DFT results

We ran DFT-LDA on Pb$_2$MnI$_6$ (lead manganese iodide) [P$\bar{3}$1m] and found that its elastic stiffness coefficient c$_{33}$ is 26.53 GPa, its elastic stiffness coefficient c$_{44}$ is 7.37 GPa and its polycrystalline Poisson's ratio ν (Hill average) is 0.313. We ran HSE03 on NbVAu$_2$ intermetallic [P4/mmm] (under biaxial strain of -0.75% in the (110) plane) and found that its electronic density of states near the Fermi level (within about 0.2 eV) is 0.696 states/eV per atom, its average Fermi velocity is 4.218 10⁵ m/s, its strain energy is -0.323 meV/atom and its ⟨σ$_∥$⟩ (tension positive) is -1.017 GPa. When AlCu$_2$GaSe$_2$Te$_2$ [C2] is calculated with DFT (PBEsol), the bulk elastic modulus is 63 GPa. We ran mBEEF on Hg3Ga3Sb2AsTe3 [Cm] (remark: doubtful: it includes the strain energy of another functional's geometry) and found that its mixing enthalpy with respect to R3m HgGaSbTe and R3m HgGaAsTe is -0.233 meV/atom. We ran r2SCAN meta-GGA on L12 InNi$_3$ (+2% [110] uniaxial strain, lateral dimensions fixed) and found that its lowest optical phonon frequency at Γ (imaginary shown as negative) is 126.5 cm-1. When Be$_3$HgS$_3$Se [P3m1] is calculated with r2SCAN meta-GGA, the m$_e$* is 0.35 mₑ. We ran HSE06 hybrid DFT on Ca2AuZn3 [R-3m] and found that its enthalpy of formation is -0.37 eV/atom. We ran DFT (PBEsol) on ZnCdGa4O8 [C2/m] and found that its VRH shear modulus G is 71.69 GPa, its modulus of elasticity (Hill average) is 190.3 GPa, its ω$_{max}$(Γ) of the simulation cell is 675.6 cm-1, its mixing enthalpy with respect to Imma ZnGa$_2$O$_4$ and Imma CdGa$_2$O$_4$ is 11.06 meV/atom, its polycrystalline Poisson's ratio ν (Hill average) is 0.327 and its aggregate compressional wave velocity V$_P$ is 6.610 km s⁻¹. We ran r2SCAN meta-GGA on As$_2$AuSb [I$\bar{4}$2d] and found that its lowest optical phonon frequency at Γ (imaginary shown as negative) is 23.52 cm-1. We ran DFT (PBEsol) on IrCu$_8$ intermetallic [I4/mmm] (+1.5% axial strain in the [110] direction) and found that its lowest optical phonon frequency at Γ (imaginary shown as negative) is 125.3 cm-1. When wurtzite CdS (at 6 GPa) is calculated with r2SCAN meta-GGA, the volume is 23.5 Å3/atom. In experiments on CdS (P63mc) at ambient pressure, the volume is 25.12 Å³/atom (diffraction). We ran SevenNet-0 (machine-learned potential) on SrMnGe (strontium manganese germanide) [P4/nmm] and found that its enthalpy of formation is -0.33 eV/atom. When H$_2$HfSe [R3m] (under biaxial strain of -1.5% in the (0001) plane) is calculated with vdW-DF3-opt1, the strain energy is 5.429 meV/atom and the ⟨σ$_∥$⟩ (tension positive) is -4.796 GPa. We ran DFT (PBEsol) on MgAl$_3$ intermetallic [Fmmm] and found that its theoretical energy gap is 0.00 eV. We ran HSE06 hybrid DFT on LaAg2HgSi [I4mm] and found that its lowest optical phonon frequency at Γ (imaginary shown as negative) is 56.79 cm-1. When CaYNi$_2$ intermetallic [P4/mmm] is calculated with BLYP, the theoretical energy gap is 0.00 eV. When Sr$_4$Ag$_2$N (strontium silver nitride) [I4/mmm] is calculated with r2SCAN+SOC, the enthalpy of formation is -0.38 eV/atom. When Al$_5$AsPSb$_3$ [Imm2] (at 2 GPa) is calculated with r2SCAN meta-GGA (remark: without LO-TO splitting), the maximum zone-center phonon frequency (no LO-TO splitting) is 406 cm-1. We ran HSE06 hybrid DFT on Mn₂O₆Y [#162] and found that its enthalpy of formation is -2.03 eV/atom. We ran r2SCAN meta-GGA on scheelite-type MoO$_4$Sr (under biaxial strain of +1.5% in the (001) plane) and found that its strain energy is 2.839 meV/atom and its ⟨σ$_∥$⟩ (tension positive) is 2.010 GPa. When Ca3AlO [Pm-3m] is calculated with r2SCAN meta-GGA (remark: without LO-TO splitting), the maximum zone-center phonon frequency (no LO-TO splitting) is 295 cm-1. When Nb4CSb2P [P-3m1] is calculated with PET-OMat-S (machine-learned potential), the VRH shear modulus G is 63.19 GPa, the modulus of elasticity (Hill average) is 166.0 GPa, the elastic stiffness coefficient c$_{11}$ is 200.1 GPa, the elastic stiffness coefficient c$_{12}$ is 93.78 GPa, the elastic stiffness coefficient c$_{13}$ is 134.1 GPa and the elastic stiffness coefficient c$_{33}$ is 231.2 GPa. We ran HSE06 hybrid DFT on TiCr$_5$ intermetallic [C2/m] and found that its bulk elastic modulus is 250 GPa. We ran DFT-LDA on Cr$_4$Mg intermetallic [I4/m] (remark: doubtful: it includes the strain energy of another functional's geometry) and found that its enthalpy of formation is 0.35 eV/atom. When MgScNi$_4$ intermetallic [F$\bar{4}$3m] is calculated with HSE06 hybrid DFT, the volume is 13.1 Å3/atom. When alpha-PbO2-type GeO$_2$ is calculated with PET-OMAD-S (machine-learned potential), the direction-averaged lattice contribution to the thermal conductivity at 300 K is 25.91 W/m-K and the average κ$_L$ at 300 K (isotopically pure) is 26.89 W/m-K. As measured, GeO2 (P42/mnm) has a thermal conductivity of 52.9 W/(m K) (film, 1100 nm, along c, 300 K, time-domain thermoreflectance). When GeSiSn [P$\bar{3}$m1] (shear strain of +1.8% between the [11$\bar{2}$0] and [1$\bar{1}$00] directions) is calculated with HSE06 hybrid DFT, the strain energy is 1.230 meV/atom and the shear stress τ is 0.847 GPa. When CsNaSe (cesium sodium selenide) [P$\bar{6}$m2] is calculated with MS-B86bl, the m$_e$* is 0.31 mₑ. We ran DFT (PBEsol) on B₄Co₃CuPr₂ [#21] and found that its electronic density of states near the Fermi level (within about 0.2 eV) is 1.597 states/eV per atom, its spin polarization near the Fermi level is 75.64 % and its largest on-site spin moment is 1.859 μ_B. We ran r2SCAN+rVV10 on ZrPdAl intermetallic [P6$_3$/mmc] and found that its enthalpy of formation is -0.71 eV/atom. When W$_3$Co intermetallic [Pm$\bar{3}$n] is calculated with EAM (force field), the volume is 15.6 Å3/atom. We ran PBEsol+DMFT on marcasite-type N$_2$Ru (+4.5% axial strain in the [001] direction) and found that its long-time d-shell moment in the paramagnet (maximum over sites) is 0.167 μ_B, its largest instantaneous d-electron local moment is 1.470 μ_B and its quasiparticle mass renormalisation is 1.217.